Simulation summary

| compound | symmetry | theory | volume [Å³ per atom] | observed |
|---|---|---|---|---|
| HfWSi2C4 | P3m1 | PBEsol | 12.1 | - |
| ZrPd₂Al₅ | I4/mmm, #139 | r²SCAN+D3(BJ)-ATM | 15.6 | - |
| Nb2Pt | P4/nmm | HISS | 17.0 | - |
| clinopyroxene CaZnGe₂O₆ | - | r²SCAN+SOC | 11.9 | volume = 12.01 Å³/atom (298 K, diffraction) |